crystal	symmetry	system	method	result	expt.
rhombohedral La1 O3 Sc1	R-3c, No. 167	on the lattice of LaAlO3	DFT (PBEsol)	calculated bandgap energy 4.40 eV	unstrained La1 O3 Sc1 (Pnma): band gap = 6.0 eV (onset of optical conductivity)
tetragonal Fe3 Mn1 Ni12	P4/mmm, No. 123	-	MEAM (force field)	elastic stiffness coefficient c44 105.0 GPa; ν (Hill average) 0.292; isotropic aggregate V_P 5.925 km/s; transverse wave speed c_T in a polycrystalline solid 3.209 km/s; Debye temperature from elastic constants 475.9 K	-
In5As2Sb3	Immm	-	r2SCAN meta-GGA	calculated bandgap energy 0.00 eV	InAs0.4Sb0.6 (alloy, F-43m): optical gap = 0.1 eV (298 K, approximate composition of gap minimum; may be raised by Moss-Burstein shift, optical absorption)
monoclinic Ga1 Rh1 Zn2	P21/m, No. 11	-0.5% biaxial strain in the (001) plane	PET-MAD-S 1.6 (machine-learned potential)	volume per atom 13.9 Å³/atom	-
tetragonal Ir1 O4 Sr2	P4/mmm, No. 123	-3% biaxial strain in the (100) plane, other dimensions held	r2SCAN meta-GGA	magnetic moment per atom 0.00 Bohr magnetons per atom	unstrained Ir1 O4 Sr2 (K2NiF4 type): saturation moment per atom = 0.02 μB (in a saturating field, weak ferromagnetism of canted antiferromagnet, isothermal magnetisation)
tetragonal Ga1 Ni1 Zr4	P4/mcc, No. 124	at 6 GPa	r2SCAN meta-GGA	calculated bandgap energy 0.00 eV	-
monoclinic Al4 Mg3 Pt2	C2/m, No. 12	on the lattice of Mg3Pt2Ga4	BEEF-vdW	DOS near E_F (about ±0.2 eV) 0.305 states/eV per atom	-
elpasolite Cs2NaInBr6	-	-	BEEF-vdW	volume per atom 37.5 Å³/atom	-